With PET-OMat-S (machine-learned potential), we obtain for CaBeF$_4$ in I4$_1$/a (under +3.6% shear between [110] and [001]) a ΔE vs. the undeformed cell of 1.837 meV atom⁻¹ and a shear stress τ of 1.445 GPa.
Calculations on AuCu$_3$ in R$\bar{3}$m with r2SCAN meta-GGA yield an electronic DOS in a window of about ±0.4 eV centered on the Fermi energy of 0.259 states/eV per atom.
Calculations on Mn$_3$Al in Fm$\bar{3}$m with HSE06 hybrid DFT (remark: not the ground state) yield an electronic DOS in a window of about ±0.2 eV centered on the Fermi energy of 0.484 states/eV per atom, an electron spin polarization in an energy window around E$_F$ of -53.72 % and a maximum atom-resolved spin moment of 4.333 μB.
Calculations on HfRh$_2$Ni in P4/mmm with HSE06 hybrid DFT yield an electronic DOS in a window of about ±0.2 eV centered on the Fermi energy of 0.688 states/eV per atom and an avg. Fermi velocity v$_F$ of 4.260 10⁵ m/s.
Calculations on LuLiSTe in R$\bar{3}$m with TASK yield a calculated direct band gap of 3.743 eV.
With r²SCANh, we obtain for Cu$_2$MnTiS$_2$Se$_2$ in Fmm2 (remark: not the ground state) a volume per atom of 20.9 Å³ per atom.
Calculations on MgRh$_2$In in Fm$\bar{3}$m with rSCAN yield an electronic DOS in a window of about ±0.2 eV centered on the Fermi energy of 0.320 states/eV per atom and an avg. Fermi velocity v$_F$ of 7.272 10⁵ m/s.
Calculations on fergusonite LaNbO$_4$ in C2/c (+2% (010) biaxial strain) with HSE06 hybrid DFT yield a calculated direct band gap of 5.352 eV. Measurements on unstrained LaNbO4 (monoclinic fergusonite, C2/c) find a band gap of 4.35 eV (powder, UV-vis diffuse reflectance).
With DFT-LDA, we obtain for Pd$_3$CuNi$_2$In$_6$ in R$\bar{3}$ (with the lattice vectors of Pd$_3$CuAu$_2$In$_6$) a calculated VBM–CBM gap of 0.00 eV.
With PET-MAD-S 1.6+D3(BJ) (machine-learned potential), we obtain for CaZnAs in C2/m a volume per atom of 22.2 Å³ per atom.
With r2SCAN meta-GGA, we obtain for Ga$_5$PAs$_4$ in R3m a m$_e$* of 0.07 m_e.
With DD-RSH-CAM, we obtain for C$_2$HgN$_2$S$_2$ in C2/m (at 2 gigapascals) a calculated direct band gap of 4.530 eV.
Calculations on Mg$_2$ZnO$_3$ in I4/mmm (+1.2% [110] uniaxial strain) with HSE06 hybrid DFT yield a calculated direct band gap of 5.118 eV.
With TASK, we obtain for AuRhS$_2$ in R$\bar{3}$m a reciprocal of the direction-averaged inverse hole effective mass of 0.682 m_e.
Calculations on Heusler TiCu$_2$Al (-1.6% (001) biaxial strain) with DFT (PBEsol) yield a volume per atom of 13.1 Å³ per atom. Experiment gives unstrained TiCu2Al (Fm-3m) a volume of 13.66 Å³/atom (diffraction).
With HSE12, we obtain for NbRh3 in Pm-3m (+3% biaxial strain in the (110) plane, other dimensions held) a lowest optical phonon frequency at Γ (imaginary shown as negative) of 101.1 1/cm.
With OFR2, we obtain for MgTiPdIn in F-43m (on the lattice of MgScPdIn) an electronic DOS in a window of about ±0.2 eV centered on the Fermi energy of 0.564 states/eV per atom and an avg. Fermi velocity v$_F$ of 3.729 10⁵ m/s.
With HSE06 hybrid DFT, we obtain for Ra$_2$AuInO$_4$ in P4/mmm (-0.75% (110) biaxial strain) a lowest optical phonon frequency at Γ (imaginary shown as negative) of 56.43 1/cm.
Calculations on HfTaMoRu in P4mm with MS0 yield an electronic DOS in a window of about ±0.2 eV centered on the Fermi energy of 0.708 states/eV per atom and an avg. Fermi velocity v$_F$ of 4.318 10⁵ m/s.
Calculations on Cd$_7$S$_3$SeTe$_3$ in R3m with r2SCAN meta-GGA yield a volume per atom of 29.9 Å³ per atom.
With optB88-vdW, we obtain for SrAgCuGe$_2$ in I$\bar{4}$m2 a volume per atom of 20.4 Å³ per atom.
Calculations on SiGe in R-3m (+0.75% biaxial strain in the (0001) plane) with WC yield a volume per atom of 21.7 Å³ per atom.
Calculations on Rb$_2$CaCl$_2$I$_2$ in I4/mmm with r2SCAN meta-GGA (remark: without LO-TO splitting) yield a highest-frequency Γ mode without LO–TO splitting of 277 1/cm.
Calculations on Mg2PbGePAs3 in P1 with HISS yield a lowest optical phonon frequency at Γ (imaginary shown as negative) of 69.51 1/cm.